Computed values

Crystal & Symmetry & Case & experiment & Method & Remark & Result \\
\hline
LuO$_{4}$Ta & Pc, no. 7 & (0 1 0) slab, 15.3-Å-thick slab & - & PBE & doubtful & ⟨d$_{NN}$⟩ 1.953 Å \\
Al$_{6}$As$_{2}$PSb$_{3}$ & Cm, no. 8 & - & - & PBE+D3(BJ) & - & electron effective mass 0.12 m₀ \\
tetradymite-type Sb2SeTe2 & R-3m & sheet, 1 layer & bulk Sb2SeTe2 (R-3m): band gap 0.34 eV (296 K, optical transmission) & HSE06 & - & theoretical E$_{gap}$ 0.99 eV \\
As$_{4}$Ga$_{5}$P & R3m, no. 160 & (11-20) slab, 7.9-Å-thick slab & - & WC & - & conduction band minimum below the vacuum level 3.94 eV \\